Computed values

| compound | symmetry | case | experimental value | method | remark | result |
|---|---|---|---|---|---|---|
| tetragonal In₂HgBaTe₄ | P4/nbm | - | - | G0W0 with spin-orbit coupling | - | calculated band gap 0.91 eV |
| CuMoN2 | P63/mmc | - | - | r²SCAN | - | largest atomic moment 0.34 μB; magnetisation 0.21 T; size of the spin polarisation at Fermi level 29 %; lead of parallel spins over the best other order 8 meV per magnetic atom |
| trigonal WTiInN₂ | P3̄m1 | no spin | - | r²SCAN | - | volume 12.9 Å³/atom |
| Ni3(PO4)2 | Cmce | - | - | the RPA on a reaction (on r2SCAN's orbitals, with some energies from r2SCAN+U) | from its rivals | mean voltage with Li down to 1.5 V by the RPA 2.94 V |
| hexagonal OsCr₂CsO₆ | P6₃22 | - | - | r2SCAN+U | the magnetic order is undecided | net magnetic moment 0.00 μB/atom |
| LaBiPtO5 | Cc | no spin | - | r2SCAN+rVV10 | - | density 9.14 g/cm³; cohesive energy 5.23 eV/atom |
| Heusler MnCo₂Ge | - | - | - | r²SCAN | - | volume 11.5 Å³/atom |
| triclinic BaCsSi₂NH₆F₂₂ | P1 | - | - | r²SCAN | - | formation energy -2.33 eV/atom |
| monoclinic Sn₂Ga₂O₅ | P2₁/c | - | - | r2SCAN+rVV10 | - | net magnetic moment 0.00 μB/atom |
| trigonal CoFeMn | P3̄m1 | - | - | r²SCAN | - | bulk modulus 146 GPa |
| Cu2ZrO3 | P-1 | - | - | r²SCAN | - | volume 13.3 Å³/atom |
| tetragonal ZrOS | P4/nmm | - | - | r²SCAN | - | Young's modulus 239 GPa |
| monoclinic Sn₃InBaCs₃ | C2/c | (110) slab | - | r²SCAN | perhaps lowered by a distortion | surface energy 0.26 J/m2 |
| V2MoSe6 | P-3m1 | - | - | r2SCAN+rVV10 | - | formation energy -0.82 eV/atom |
| Ni2SiO4 | Pnma | - | formation enthalpy = -1397 kJ/mol (olivine, 298.15 K, combined solution calorimetry and phase equilibria) | r2SCAN+U | - | formation energy -2.05 eV/atom |
| AgCu3S8 | R-3 | (10-11) surface | - | r2SCAN+rVV10 | - | surface energy 0.46 J/m2 |
| monoclinic MoCu₄O₅ | Cm | - | - | r²SCAN | - | volume 13.1 Å³/atom |
| cubic TaKO₃ | Pm3̄m | - | formation enthalpy = -1408 kJ/mol, or -2.919 eV/atom (perovskite, powder, calorimetry) | PBEsol | - | formation energy -2.74 eV/atom |
| orthorhombic Al₉Mn₂ | Cmcm | - | - | r²SCAN | - | shear modulus 57 GPa; Young's modulus 140 GPa |
| tetragonal Tc₂CuLaO₆ | P4₂/nmc | - | - | r2SCAN+U | - | formation energy -2.09 eV/atom |
| ScMo3Mn8Al6C6 | Cm | - | - | r²SCAN | - | shear modulus 104 GPa; Young's modulus 239 GPa |
| rock-salt YAs | - | - | - | PBEsol | - | bulk modulus 83 GPa |
| orthorhombic CoMn₃ | Immm | - | - | r²SCAN | - | density 7.18 g/cm³; energy above competing phases 46 meV/atom; cohesive energy 3.73 eV/atom; states at Fermi level 0.49 per eV per atom |
| orthorhombic Ti₃C | Fddd | - | - | r²SCAN | - | formation energy -0.46 eV/atom |
| orthorhombic MnTeCl₆ | Pnn2 | - | - | HSE06 | - | calculated least direct gap 3.15 eV |
| Zr2MoN3 | Cmcm | - | - | r²SCAN | - | volume 11.3 Å³/atom |
| orthorhombic In₃LaO₆ | Pmc2₁ | - | - | r²SCAN | - | net magnetic moment 0.00 μB/atom |
| monoclinic PdMn | P2₁/c | (101̄) slab | - | r²SCAN | - | surface energy 1.50 J/m2 |
| YSn2O3F | Imm2 | - | - | HSE06 | - | calculated least direct gap 2.39 eV; calculated band gap with spin-orbit coupling 1.53 eV |
| monoclinic Ir₂CrO₇ | P2₁/c | - | - | r2SCAN+rVV10 | - | volume 10.1 Å³/atom |
| Co2MnO5(OH) | Pmn21 | - | - | r²SCAN | - | shear modulus 147 GPa; Young's modulus 362 GPa |
| MgSc2WTe6 | P1 | - | - | r2SCAN+rVV10 | - | formation energy -0.92 eV/atom |